rock-salt SnSe (Fm-3m): theory against experiment

Volume. Calculations give 25.62 Å³/atom with DFT (LDA), 27.77 Å³/atom with DFT-PBE, 27.4 Å³/atom with PET-MAD-S 1.6 (machine-learned potential), 30.63 Å³/atom with vdW-DF, 26.77 Å³/atom with r²SCAN+rVV10, 27.39 Å³/atom with the learned potential PET-MAD, at its own relaxed structure and not DFT's, 26.96 Å³/atom with SCAN+rVV10, 27.23 Å³/atom with vdW-DF3-opt2, 28.77 Å³/atom with optB88-vdW, 26.28 Å³/atom with PBEsol+SOC, 27.2 Å³/atom with DFT-r2SCAN, 26.26 Å³/atom with DFT-PBEsol, 26.28 Å³/atom with PET-OMAD-S (machine-learned potential) and 27.07 Å³/atom with DFT-HSE06. In the lab it is 27.27 Å³/atom (diffraction).

Lattice constant a. Calculations give 6.053 Å with DFT-PBE, 5.888 Å with DFT (LDA), 5.945 Å with DFT-PBEsol, 6.015 Å with DFT-r2SCAN, 6.024 Å with rev-vdW-DF2 and 5.985 Å with r²SCAN+rVV10. Experiment gives 6.02 Å (cF8), 5.99 Å (NaCl type, 298 K) and 6.023 Å (NaCl type).